[DFT-PBE] Re2MnB3 (Cmcm), no spin: average volume per atom = 9 Å³ per atom
[r²SCAN+rVV10] Bi2Li5SnYb2 (I4mm, #107): average volume per atom = 22 Å³ per atom
[DFT (r2SCAN)] Be2BPN4 (I-42m): average volume per atom = 7 Å³ per atom
[DFT (r2SCAN)] As2CdEu2 (Cmc21, #36): average volume per atom = 27 Å³ per atom [measured: volume = 28.06 Å³/atom (150 K, diffraction)]
[DFT-PBE] La3NbO6 (R-3c): enthalpy of formation = -3.0 eV/atom
[DFT (r2SCAN)] ScSiZn (I-4m2, #119), without spin polarization: shear modulus μ = 53 GPa, Young's modulus of elasticity = 134 GPa
[DD-RSH-CAM with spin-orbit coupling] Ca2(CN2)Te (C2/m): theoretical difference between the lowest direct and fundamental band gaps (E_dir − Eg) in DD-RSH-CAM = 0.08 eV
[r²SCAN+U] CrVBr4 (C2/c): mass density = 4.30 g cm⁻³